Within r²SCAN, KAt (potassium astatide) [Fm-3m, cubic] is found to have a calculated largest eigenvalue gap in the neighborhood of the Fermi level of 3.594 eV and a calculated energy separation between the highest filled and lowest empty states of 3.594 eV.
Within GGA-PBEsol, SrCoTeO5 [C2/c] is found to have a volume per atom of 13.5 Å³ per atom.
alpha-vanadia [Pmmn, orthorhombic] was studied in SOGGA, where its me* equals 2.81 m_e.
RhSb2 [P21/c] was studied in optPBE-vdW (remark: doubtful: it includes the strain energy of another functional's geometry), where its enthalpy of formation equals -0.40 eV atom⁻¹.
Within GGA-PBEsol, the (100) surface of TiIrZn2 [P21/m] (9.9 Å film) is found to have a surface energy per unit area of 1.54 J/m2.
Hf4TiCN4 [I4/m, tetragonal] was studied in r2SCAN+SOC, where its D(E) averaged from about 0.4 eV below to about 0.4 eV above EF equals 0.322 states/eV per atom.
AgIn3P2Te2 [P-4m2] was studied in r²SCAN, where its unit-cell edge length a equals 4.324 Å and its c lattice constant equals 12.68 Å.
HgSe (mercury(II) selenide) [Cmc21, orthorhombic] was studied in SOGGA, where its Voigt–Reuss–Hill shear modulus equals 13.84 GPa, its Young's modulus (Voigt–Reuss–Hill average) equals 38.18 GPa, its ν (Hill average) equals 0.380, its polycrystalline longitudinal sound velocity equals 2.966 km s⁻¹, its polycrystalline transverse sound velocity equals 1.307 km s⁻¹ and its Debye temperature from elastic constants equals 143.6 K. As measured, HgSe (F-43m) has a shear modulus of 14.8 GPa (isotropic average of measured elastic constants), a Poisson's ratio of 0.361 (isotropic average of measured elastic constants) and a Debye temperature of 151 K.
Within OFR2, a Hf-for-La substitution in LaLuO3 (lanthanum lutetium oxide) [Pnma, orthorhombic] (1/8 substitution) is found to have a total spin magnetic moment of the cell of 1 Bohr magnetons and a largest on-site spin moment of 0.281 Bohr magnetons.
MnCoAl12 [Amm2, orthorhombic] was studied in r2SCAN-L, where its D(E) averaged from about 0.4 eV below to about 0.4 eV above EF equals 0.343 states/eV per atom.
Within r²SCAN, Pd2CuIn4 [R-3m, rhombohedral] is found to have an enthalpy of formation of -0.31 eV atom⁻¹.
A Sb-for-S substitution (site 6 of 6) in TaWS3Se [Pm, monoclinic] (1/12 substitution) was studied in r2SCAN+D3(BJ), where its unit-cell edge length a equals 5.689 Å, its lattice constant b equals 3.266 Å, its c lattice constant equals 12.63 Å, its ⟨dNN⟩ (dopant site, 3-fold coordination) equals 2.863 Å and its relative change in mean atomic volume equals 1.331 %.